{"formula": "2H-CuAlO2", "sg": "P63/mmc", "xc": "DFT-PBE", "calculated smallest direct gap [eV]": 2.553}
{"formula": "BAl2P3", "sg": "P3m1", "xc": "vdW-DF-C09", "calculated smallest direct gap [eV]": 1.291}
{"formula": "SnSi2GeO8", "sg": "C2", "xc": "DFT-HSE06", "calculated smallest direct gap [eV]": 5.297}
{"formula": "ScGaO3", "sg": "R32", "case": "(0001) biaxial strain, ε = +1.2%", "xc": "B3LYP+D3(BJ)", "calculated smallest direct gap [eV]": 5.497}
{"formula": "2H-SnS2", "case": "(0001) biaxial strain, ε = +0.8%", "xc": "PBE0", "calculated smallest direct gap [eV]": 2.965, "expt.": "unstrained SnS2 (P-3m1): smallest direct gap = 2.88 eV (optical measurement)"}
{"formula": "HInO2", "sg": "Pmn21", "xc": "DFT (LDA)", "calculated smallest direct gap [eV]": 1.899, "expt.": "optical gap = 3.7 eV (at an unstated temperature, by diffuse reflectance, on a powder)"}
{"formula": "HfZr2SiO8", "sg": "Cm", "case": "cell parameters taken from HfZr2TiO8", "xc": "SCAN", "calculated smallest direct gap [eV]": 3.914}
{"formula": "1T-HfSe2", "sg": "P-3m1", "xc": "GW (G0W0@PBE)", "calculated smallest direct gap [eV]": 2.162, "expt.": "smallest direct gap = 2.02 eV (1T, reflectivity)"}
{"formula": "B1 PbSe", "xc": "B3PW91", "calculated smallest direct gap [eV]": 1.196, "expt.": "smallest direct gap = 0.29 eV (rocksalt, 300 K)"}
{"formula": "zinc-blende AlP", "sg": "F-43m", "case": "(110) biaxial strain, ε = -3%", "xc": "HSE06@PBE", "calculated smallest direct gap [eV]": 3.972, "expt.": "unstrained AlP (F-43m): smallest direct gap = 3.6 eV (298 K)"}
{"formula": "RbKHgO2", "sg": "I4mm", "case": "-1.2% uniaxial deformation along [001]", "xc": "MS2", "calculated smallest direct gap [eV]": 2.480}
{"formula": "orthorhombic perovskite BaTiO3", "case": "(010) biaxial strain, ε = +2%", "xc": "GW (G0W0@PBE)", "calculated smallest direct gap [eV]": 4.119, "expt.": "unstrained BaTiO3 (P4mm): smallest direct gap = 3.05 eV (298 K, optical absorption)"}
{"formula": "HfSi2C3", "sg": "P63mc", "xc": "HSE03", "calculated smallest direct gap [eV]": 1.537}
{"formula": "SrAl2ZrO6", "sg": "R32", "case": "at p = 4 GPa", "xc": "HSE06@PBE", "calculated smallest direct gap [eV]": 5.580}
{"formula": "ZrSn3O8", "sg": "P2", "xc": "HSEsol", "calculated smallest direct gap [eV]": 3.761}
{"formula": "MgScS2I", "sg": "I-4m2", "xc": "r2SCANh", "calculated smallest direct gap [eV]": 3.238}